First-principles data

Crystal & Symmetry & Case & Functional & Remark & Result & measured \\
\hline
CdHgSe2 & R3m & -3% biaxial strain in the (0001) plane, other dimensions held & PBE+D3(BJ) & - & computed VBM–CBM gap 0.0 eV & - \\
ordered Ge0.8Si0.2 & No. 12 & - & AM05 & doubtful: it includes the strain energy of another functional's geometry & E_form 0.0 eV per atom & - \\
ordered Ba0.5Ca0.5TiO3 & No. 123 & 8 GPa & DFT (PBE) & - & computed lowest direct bandgap 2.119 eV & - \\
Ca2TiRuO6 & No. 225 & - & r2SCAN meta-GGA & - & DOS at the Fermi level 0.207 states/eV per atom; spin polarization around the Fermi energy -100 %; largest local magnetic moment (spin contribution) 1.126 Bohr magnetons & - \\
ordered Si0.5Ge0.5 & No. 51 & ε_biax = +1.2% in the (100) plane & Tersoff (force field) & - & E_strain 3.476 meV per atom; direction-averaged in-plane stress σip (positive for tension) 2.140 GPa & - \\
CsLuS2 & No. 166 & - & PET-OMat-S (machine-learned potential) & - & cell volume per atom 28 A^3/atom & - \\
PbHgTe2 & R3m & +3.6% biaxial strain in the (0001) plane & r²SCAN+D3(BJ) & - & cell volume per atom 40 A^3/atom & - \\
HgGeSbBi & R3m & - & DFT (PBE) & - & a-axis length 4.599 Å; c-axis lattice parameter 23.12 Å; crystal density 7.103 g/cm³; avg. NN distance rNN 2.803 Å & - \\
wurtzite AlN & P63mc & - & AM05 & - & cell volume per atom 10 A^3/atom & volume 10.43 Å³/atom (diffraction) \\
Ti4CN3 & No. 166 & (0001) plane strained biaxially by -4.5%, remaining dimensions unchanged & DFT (PBE) & - & density of states within about 0.2 eV of the Fermi energy 0.330 states/eV per atom; E_strain 90.92 meV per atom; direction-averaged in-plane stress σip (positive for tension) -36.50 GPa & - \\
antiperovskite Ca3PbO & - & -1% uniaxial deformation along [110] & AM05 & without LO-TO splitting & highest phonon wavenumber at q = 0 (without LO–TO splitting) 292 1/cm & - \\
ordered Sn0.5GeSi1.5N4 & No. 6 & 5 GPa & r2SCAN meta-GGA & - & a-axis length 7.746 Å; b 3.022 Å; c-axis lattice parameter 7.878 Å; crystal density 4.699 g/cm³; avg. NN distance rNN 1.763 Å; shortest bond length from Si to its first coordination sphere 1.713 Å & - \\